{"compound": "monoclinic Be5Si2N6", "space_group": "C2/c, no. 15", "method": "HSE06 hybrid DFT", "computed band gap [eV]": 5.89}
{"compound": "trigonal NaLi7Zn4Se4S4", "space_group": "P3m1, no. 156", "method": "TASK", "computed band gap [eV]": 3.54}
{"compound": "Zn3BeS4", "space_group": "R3m", "method": "r2SCANh", "computed band gap [eV]": 3.84}
{"compound": "monoclinic LuZn2Hf2F15", "space_group": "P2/c, no. 13", "method": "PBE0", "computed band gap [eV]": 9.18}
{"compound": "monoclinic strontium aluminate", "space_group": "P21, no. 4", "method": "HSE06 hybrid DFT", "computed band gap [eV]": 5.95, "experiment": "band gap = 6.5 eV"}
{"compound": "SnSbSeSF", "space_group": "C2/m", "method": "HSE06+D3", "computed band gap [eV]": 1.19}
{"compound": "orthorhombic calcium peroxide", "space_group": "Immm, no. 71", "method": "HSE06 hybrid DFT", "computed band gap [eV]": 4.10}
{"compound": "orthorhombic calcium tellurite", "space_group": "Pnma, no. 62", "method": "G0W0 with spin-orbit coupling", "computed band gap [eV]": 5.57}